compound; space group; system; method; remark; result; observed
monoclinic InO12Y7; #6; -; r²SCAN; -; calculated smallest direct gap 3.052 eV; -
rhombohedral ClSi2; #166; -; DD-r2SCANH; -; calculated smallest direct gap 2.685 eV; -
tetragonal Al2InN4Sc; #115; pressurized to 5 GPa; GGA-PBEsol; -; calculated smallest direct gap 2.173 eV; -
monoclinic Bi3SSe2Te3Tl3; #8; -; HSE; -; "calculated smallest direct gap 0.890 eV; hole mass (harmonic mean over directions) 0.229 m_e"; -
hexagonal PbTe; #194; (11-20)-plane biaxial strain: +1.2%; WC; doubtful: the gap is so narrow that the bands may be crossed or inverted; calculated smallest direct gap 0.184 eV; unstrained PbTe (rocksalt, Fm-3m): smallest direct gap 0.32 eV (300 K, direct)
tetragonal CeO4Sn; #123; (001)-plane biaxial strain: -3%; LMBJ; -; calculated smallest direct gap 2.143 eV; -
monoclinic CN2Na2; #12; -; GGA-PBEsol; -; calculated smallest direct gap 3.314 eV; -
tetragonal AlBaGaSe4; #125; (001)-plane biaxial strain: -1.5%; HSE; -; "calculated smallest direct gap 3.129 eV; energy relative to the unstrained cell 2.398 meV/atom; mean in-plane stress, positive in tension -0.898 GPa"; -
LiYOSe; R3m; -; DD-r2SCANH; -; calculated smallest direct gap 3.753 eV; -
CdZn3Se4; P-4m2; +1.5% biaxial strain in the (110) plane; DD-r2SCANH; -; calculated smallest direct gap 2.237 eV; CdZn3Se4 (alloy, F-43m): band gap 2.46 eV (film, 15 K, photoluminescence)
monoclinic CdHgMgSe3; #8; -; GLLB-SC; -; calculated smallest direct gap 1.567 eV; -
tetragonal ClLuO4Sb2; #123; -; LDA; -; calculated smallest direct gap 1.472 eV; -
tetragonal AlGaN2; #115; (001)-plane biaxial strain: +1.6%, cell clamped out of plane; LDA; -; calculated smallest direct gap 2.735 eV; -
trigonal Al3NP2; #156; pressurized to 5 GPa; HSE; -; calculated smallest direct gap 0.958 eV; -
tetragonal Si7Sn; #115; (001)-plane biaxial strain: -1.2%; TASK; -; calculated smallest direct gap 0.790 eV; -
wurtzite GaP; #186; (11-20)-plane biaxial strain: +1.5%; B3LYP; -; calculated smallest direct gap 2.565 eV; GaP (P63mc): band gap 2.19 eV (nanostructure, film, 10 K, photoluminescence excitation)
fergusonite NbO4Y; -; -; DD-RSH-CAM; -; calculated smallest direct gap 6.689 eV; optical gap 4.4 eV (luminescence excitation spectrum)
tetragonal CuPS3; #136; under uniaxial strain of +2.4% in the [001] direction; GGA-PBEsol; -; calculated smallest direct gap 1.223 eV; unstrained CuPS3 (P42/mnm): band gap 2.2 eV (298 K, UV-vis diffuse reflectance)
Bi2In2S5O; P1; -2.25% biaxial strain in the (010) plane, other dimensions held; HSE; -; calculated smallest direct gap 2.497 eV; -
rhombohedral As2Cs2K2Zn; #166; at the lattice parameters of Cs2K2ZnSb2; TPSS; -; calculated smallest direct gap 0.771 eV; -
tetragonal O6TaYZr; #102; at the lattice parameters of ScZrTaO6; HSE; -; calculated smallest direct gap 5.275 eV; -
Ca2Ag2SeTeF2; P4mm; -; TASK; -; calculated smallest direct gap 2.167 eV; -
tetragonal Ba2Br2MgS2; #139; (100)-plane biaxial strain: +2%; GGA-PBEsol; -; calculated smallest direct gap 2.656 eV; -
monoclinic GeRb2SeTe; #11; -; DD-RSH-CAM; -; calculated smallest direct gap 2.205 eV; -
LaCoPoO6; P312; +4.5% biaxial strain in the (0001) plane; HSE; -; calculated smallest direct gap 2.748 eV; -
tetragonal CuGaMg2Te4; #121; -; HSE; -; calculated smallest direct gap 1.890 eV; -
wurtzite GaN; #186; (10-10)-plane biaxial strain: -2%; DD-r2SCANH; -; calculated smallest direct gap 3.728 eV; unstrained GaN (P63mc): band gap 3.5 eV (bulk)
orthorhombic CN2Si; #31; (001)-plane biaxial strain: +3%; DD-r2SCANH; -; calculated smallest direct gap 3.571 eV; -
tetragonal AcN4VZn2; #121; under uniaxial strain of +2% in the [001] direction; HSE; -; calculated smallest direct gap 2.799 eV; -
monoclinic Bi2NaRbSe4; #5; -; HSE; -; calculated smallest direct gap 1.945 eV; -
GeSnS4; I-4; -; GGA-PBEsol; -; calculated smallest direct gap 1.974 eV; -
rhombohedral As3SbSe2Te4; #160; -; rVV10; doubtful: the gap is so narrow that the bands may be crossed or inverted; calculated smallest direct gap 0.159 eV; -